First-principles data

Within SevenNet-0 (machine-learned potential), ordered Mg$_{0.5}$Cd$_{0.25}$Zn$_{0.25}$O in P-4m2, no. 115 ([001] axis strained uniaxially by +0.5%) is found to have an elastic strain energy of 0.050 meV/atom and a uniaxial normal stress (compression negative) of 0.237 GPa. Within DFT (r2SCAN), TiMoCN in P2/m, no. 10 is found to have a formation energy of -0.84 eV/atom. Within PET-MAD-S 1.6 (machine-learned potential), Bi$_3$Sc$_4$Te in Cmmm, no. 65 is found to have a K$_0$ of 59 GPa. Tl$_3$H$_2$Br in Immm, no. 71 (under an applied pressure of 1.5 GPa) was studied in CHGNet 0.3.0 (machine-learned potential), where its frequency of the lowest Γ-point optical mode (negative values denote imaginary frequencies) equals -45.06 cm-1. Within DFT (r2SCAN), ordered Ge$_{0.5}$Si$_{0.5}$O$_2$ in Cmmm, no. 65 is found to have a shear modulus (VRH average) of 182.3 GPa, a Young's modulus (Voigt–Reuss–Hill average) of 450.1 GPa, an isotropic Poisson ratio (VRH) of 0.235, a longitudinal sound speed in the polycrystalline material of 9.931 km/s and a shear sound speed (polycrystalline) of 5.847 km/s. MgBaSe$_2$ in P6$_3$/mmc, no. 194 was studied in DFT (PBEsol), where its frequency of the lowest Γ-point optical mode (negative values denote imaginary frequencies) equals 48.52 cm-1, its average electronic part of the relative permittivity equals 6.539 and its long-wavelength refractive index n$_∞$ averaged over polarisation directions equals 2.557. Within vdW-DF-C09, zirconium silicate in I4$_1$/amd, no. 141 ((110) biaxial strain, ε = +3%) is found to have an elastic strain energy of 18.23 meV/atom and a mean in-plane stress σ$_∥$ (positive = tensile) of 8.747 GPa. zinc-blende beryllium sulfide ((111) biaxial strain, ε = -2%) was studied in MACE-MPA-0 (machine-learned potential), where its elastic strain energy equals 9.654 meV/atom and its mean in-plane stress σ$_∥$ (positive = tensile) equals -5.649 GPa. Within hybrid DFT (HSE06), Zr$_4$AsN$_2$S in P-6m2, no. 187 is found to have a computed band gap E$_g$ of 0.00 eV. PtAg in P4/mmm, no. 123 (1/1 SL) was studied in DFT (r2SCAN), where its atomic volume equals 16.2 Å³ per atom. Cu$_3$AgNi in Imm2, no. 44 ((001) biaxial strain, ε = +1.5%) was studied in hybrid DFT (HSE06), where its DOS near E$_F$ (about ±0.2 eV) equals 0.274 states/eV per atom, its elastic strain energy equals 2.396 meV/atom and its mean in-plane stress σ$_∥$ (positive = tensile) equals 1.946 GPa. TiReS2Te2 in P3m1 was studied in HSE06+D3(BJ), where its atomic volume equals 20.7 Å³ per atom. POF in P2$_1$, no. 4 was studied in DFT (LDA) (remark: without LO-TO splitting), where its highest phonon wavenumber at q = 0 (without LO–TO splitting) equals 882 cm-1. Ta3VPd4 in I4mm was studied in DFT (PBEsol), where its formation energy equals -0.31 eV/atom. Within rSCAN, V4ZnGeC2 in P-6m2 is found to have an atomic volume of 11.8 Å³ per atom. GeSiC in P3m1, no. 156 ([0001] axis strained uniaxially by -2%) was studied in DFT (PBEsol) (remark: without LO-TO splitting), where its highest phonon wavenumber at q = 0 (without LO–TO splitting) equals 747 cm-1. LaTeBr in P4/nmm, no. 129 (in the LaTeCl lattice) was studied in GW (G₀W₀@HSE06), where its computed direct gap E$_g$,dir equals 1.051 eV. Within optB86b-vdW, LiRh2Mg in Fm-3m is found to have a DOS near E$_F$ (about ±0.2 eV) of 1.093 states/eV per atom, a ⟨v$_F$⟩ of 3.689 10⁵ m/s, a shear modulus (VRH average) of 31.45 GPa, a Young's modulus (Voigt–Reuss–Hill average) of 86.32 GPa, an elastic stiffness c11 of 127.8 GPa and an elastic stiffness c12 of 105.3 GPa. MgLaLuSiO6 in R3 was studied in DD-r2SCANH, where its computed direct gap E$_g$,dir equals 8.142 eV. hexagonal lithium peroxide in P6$_3$/mmc, no. 194 was studied in BEEF-vdW, where its computed band gap E$_g$ equals 2.13 eV. Experimentally, it has an optical gap of 3.0 eV (powder, 295 K, UV/Vis diffuse reflectance). Within DFT (PBEsol), CuYS$_2$ in P2/m, no. 10 is found to have a computed direct gap E$_g$,dir of 1.252 eV. Within HISS, ordered MgTe$_{0.25}$Se$_{0.75}$ in Pm-3m, no. 221 ((111) in-plane biaxial strain of +2%, no out-of-plane cell relaxation) is found to have a frequency of the lowest Γ-point optical mode (negative values denote imaginary frequencies) of 55.17 cm-1. Within DFT (r2SCAN), ScInAl2N4 in P-4m2 (+2.4% biaxial strain in the (001) plane) is found to have an atomic volume of 12.8 Å³ per atom. SnSe$_2$O$_6$ in P2$_1$/c, no. 14 was studied in DFT (r2SCAN), where its average electronic part of the relative permittivity equals 3.349 and its long-wavelength refractive index n$_∞$ averaged over polarisation directions equals 1.830.